MS0 predicts that tin monosulfide (Cmc21) has a theoretical smallest direct gap of 1.290 eV. Experiment gives SnS (orthorhombic puckered-layer (Pmcn), Pnma) a smallest direct gap of 1.28 eV (300 K, polarized reflection/transmission).

DFT (r2SCAN) gives KNaHgF6 (P312) a formation energy of -1.88 eV/atom.

DFT (r2SCAN) predicts that TaTi2N3 (R32) has a resistivity at 300 K of 46.2 μΩ cm.

r²SCAN+D4 gives SrCaNBr (P2/m) (remark: doubtful: it includes the strain energy of another functional's geometry) a formation energy of -1.66 eV/atom.

DFT (PBEsol) gives V2Ga (I4/mmm) a bulk modulus of 173 GPa.

DFT (r2SCAN) predicts that Sr2ZnAsBi (P21/m) has a formation energy of -0.99 eV/atom.

DFT (PBEsol) gives Sr3GeO4 (Amm2) (remark: without LO-TO splitting) a highest zone-center phonon of 525 cm-1.

hybrid DFT (HSE06) gives Ca2PtH4 (I4/mmm) a theoretical band gap of 0.42 eV.

optB88-vdW predicts that ordered BaSe0.25S0.5Te0.25 (Pmmm) has a formation energy of -2.17 eV/atom.

r²SCAN-L gives AlB2-type magnesium diboride (P6/mmm) a density of states within about 0.2 eV of the Fermi level of 0.229 states/eV per atom and a mean Fermi velocity of 8.243 10⁵ m/s.

DFT (PBEsol) predicts that ordered AlTa0.5Nb0.5O4 (Immm) has a hole mass (harmonic mean over directions) of 1.653 m_e, a shear modulus (Hill average) of 121.2 GPa, a Young's modulus (Hill average) of 308.0 GPa, a highest zone-centre vibration of the computed cell of 833.3 cm⁻¹, a Poisson's ratio (Hill average) of 0.270 and a longitudinal speed of sound in a polycrystal of 7.939 km/s.

rev-vdW-DF2 gives MgTaSb (P4/nmm) a volume of 21.2 Å³/atom.